ordered In0.5Ga1.5O3 (#8) / GW (G₀W₀@PBE) / calculated E_g (direct): 3.623 eV; vs observed: In0.5Ga1.5O3 (alloy, monoclinic beta-Ga2O3 type (dominant), C2/m): band gap = 4.55 eV (film)
ordered Sc0.5Ga0.5N (#166) / GW (G₀W₀@PBE) / calculated E_g (direct): 3.721 eV
Cd2ZnF6 (Immm), at 6 GPa / DFT-LDA / calculated E_g (direct): 3.243 eV
ordered Al0.75In0.25N (#8) / GW (G₀W₀@PBEsol) / calculated E_g (direct): 3.619 eV